DFT results

Formula	Space group	System	Functional	Theoretical band gap [eV]	experiment
cubic Ti₃NbC₄	P4̄3m	-	r2SCAN+SOC	0.00	-
hexagonal LaCl₃	-	-2.4% (0001) biaxial strain	HSE06	5.83	unstrained LaCl3 (P63/m): optical gap = 6.53 eV (10 K, luminescence excitation spectrum)
trigonal Se	P3₂21	[112̄0] axis strained uniaxially by -1.6%	PBE+D3(BJ)	0.36	unstrained Se (P3121): band gap = 1.8 eV (298 K)
hexagonal MoAl₅	P6₃22	[0001] axis strained uniaxially by +2%	TPSS	0.00	-
monoclinic ordered In₀.₇₅Ga₀.₂₅Se	Cm	-	r2SCAN+D3(BJ)-ATM	0.87	-
rhombohedral Sc₂CS	R3m	-	PBE	0.80	-
monoclinic Li₄Cd₂PbGeS₈	Pm	at a pressure of 0.5 GPa	r2SCAN	1.75	-
Ca2PI	R-3m	+2.4% uniaxial strain along [11-20]	PBE+D3	1.59	-
trigonal ScTaSe₂Te₂	P3m1	+2% [112̄0] uniaxial strain, lateral dimensions fixed	PBE+D3(BJ)	0.00	-
trigonal ordered AlSe₀.₇₅S₀.₂₅	P3m1	-	GW (G0W0 from PBE)	2.12	-
Mo2S3Se	R3m	-	PBE+D3(BJ)	0.69	Mo2S3Se (alloy, P63/mmc): optical gap = 1.79 eV (1 layer, photoluminescence)
hexagonal V₂WC₃	P6̄2c	at the lattice parameters of V₂WN₃	r2SCAN	0.00	-
SnGe2N4	Imma	-	HSE06@PBE	1.86	-
orthorhombic ordered W₀.₅Mo₀.₅	Cmme	at a pressure of 12 GPa	PBEsol	0.00	-
rhombohedral ordered Mg₀.₆₂₅Zn₀.₃₇₅O	R3m	-	PBE+D3	2.59	-
trigonal HfZr₂CN₂	P3m1	at a pressure of 6 GPa	LDA	0.00	-